First-principles data

ScTiLa₂O₆ (space group R3̄) / PBEsol / density ρ: 6.168 g cm⁻³ / avg. NN distance r_NN: 2.089 angstrom / a: 5.702 angstrom / lattice parameter c: 13.39 angstrom / mean bond length between the Sc site and its 6 nearest neighbours: 2.079 angstrom
CoPtNi6 (space group Fm-3m) / PBEsol / density ρ: 11.34 g cm⁻³ / avg. NN distance r_NN: 2.503 angstrom / a: 7.080 angstrom / mean bond length between the Co site and its 12 nearest neighbours: 2.503 angstrom
B2 CsCl / PBE / density ρ: 3.781 g cm⁻³ / avg. NN distance r_NN: 3.635 angstrom / a: 4.197 angstrom / mean bond length between the Cl site and its 8 nearest neighbours: 3.635 angstrom; vs experiment: density = 3.99 g/cm³ (CsCl type, 293 K, X-ray density), a = 4.12 Å
ZnHg₃Cd₂Te₆ (space group P3m1), P3m1 order with 10% unlike pairs / r2SCAN / density ρ: 6.685 g cm⁻³ / avg. NN distance r_NN: 2.797 angstrom / a: 4.594 angstrom / lattice parameter c: 45.05 angstrom
Cd₄GeS₃Te₂ (space group I4mm) / LDA / density ρ: 6.316 g cm⁻³ / avg. NN distance r_NN: 2.611 angstrom / a: 3.882 angstrom / lattice parameter c: 30.49 angstrom / mean bond length between the Ge site and its 5 nearest neighbours: 2.674 angstrom
AlYO₃ (space group R3̄c), at 4 GPa / r2SCAN / density ρ: 5.491 g cm⁻³ / avg. NN distance r_NN: 1.948 angstrom / shortest interatomic distance involving Al: 1.876 angstrom; vs experiment: AlYO3 (orthorhombic, Pnma): density = 5.35 g/cm³ (single crystal, undoped)
WZ InP / PBEsol / density ρ: 4.770 g cm⁻³ / avg. NN distance r_NN: 2.543 angstrom / a: 4.149 angstrom / lattice parameter c: 6.809 angstrom / mean bond length between the P site and its 4 nearest neighbours: 2.545 angstrom; vs experiment: InP (P63mc): a = 4.142, c = 6.801 Å (nanostructure, X-ray diffraction); InP (cubic -43m, F-43m): density = 4787 kg/m³, or 4.787 g/cm³
Cs2SnI6 (space group Fm-3m), -0.5% biaxial strain in the (110) plane / PBE / density ρ: 4.386 g cm⁻³ / avg. NN distance r_NN: 3.205 angstrom / shortest I–X distance (X in the first shell): 2.908 angstrom / longest center-to-vertex distance in the I coordination polyhedron: 2.910 angstrom / strain component in the direction normal to (110): 0.370 %